First-principles data

Calculations on anti-ReO3 Cu3N (biaxially strained by +0.75% in the (001) plane) with HSE06 hybrid DFT yield an atomic volume of 14.1 Å³/atom. As measured, unstrained Cu3N (Pm-3m) has a volume of 13.87 Å³/atom (diffraction).
With DFT (PBEsol), we obtain for monoclinic C2 Li1 S2 (space group No. 12) a wavenumber of the lowest-lying optical phonon at the Brillouin zone centre (negative if imaginary) of 45.49 1/cm.
With DFT-LDA, we obtain for Ti2N2O (space group Cmc21) a wavenumber of the lowest-lying optical phonon at the Brillouin zone centre (negative if imaginary) of 99.63 1/cm.
With r2SCAN+SOC, we obtain for ZrPtS2Se2 (space group P-3m1) (remark: doubtful: it includes the strain energy of another functional's geometry) a formation energy per atom of -1.13 eV atom⁻¹.
With PET-MAD-S 1.6 (machine-learned potential), we obtain for tetragonal Ag2 Be1 Ge1 S4 (space group No. 82) a B_0 of 64 GPa.
With r2SCAN meta-GGA, we obtain for KLiSnS2 (space group C2/m) a one-third of the trace of the high-frequency dielectric tensor of 4.294 and an orientationally averaged refractive index in the long-wavelength limit of 2.072.
With DFT (PBEsol), we obtain for hexagonal H1 S1 Y1 (space group No. 194) (biaxially strained by +1% in the (11-20) plane) (remark: without LO-TO splitting) an ω_max(Γ) of 1226 1/cm.
Calculations on tetragonal H1 K1 Rb2 Te1 (space group No. 123) (+1% strain applied along the [100] axis) with DD-PBE0 yield a calculated minimum vertical band gap of 4.290 eV.
Calculations on tetragonal Ag1 F8 Sc1 Sr2 (space group No. 139) with r2SCAN+D3(BJ)-ATM yield an electron band mass of 0.75 m₀.
With r2SCAN meta-GGA, we obtain for rhombohedral Pb2 Se1 Sn2 Te3 (space group No. 160) (biaxially strained by -1% in the (0001) plane) an atomic volume of 32.2 Å³/atom.
With LDA+SOC, we obtain for ZrReSeTe3 (space group P3m1) a D(E) averaged from about 0.2 eV below to about 0.2 eV above E_F of 0.601 states/eV per atom.
With r2SCAN meta-GGA, we obtain for orthorhombic Au1 Mg3 Rh2 (space group No. 65) a formation energy per atom of -0.58 eV atom⁻¹.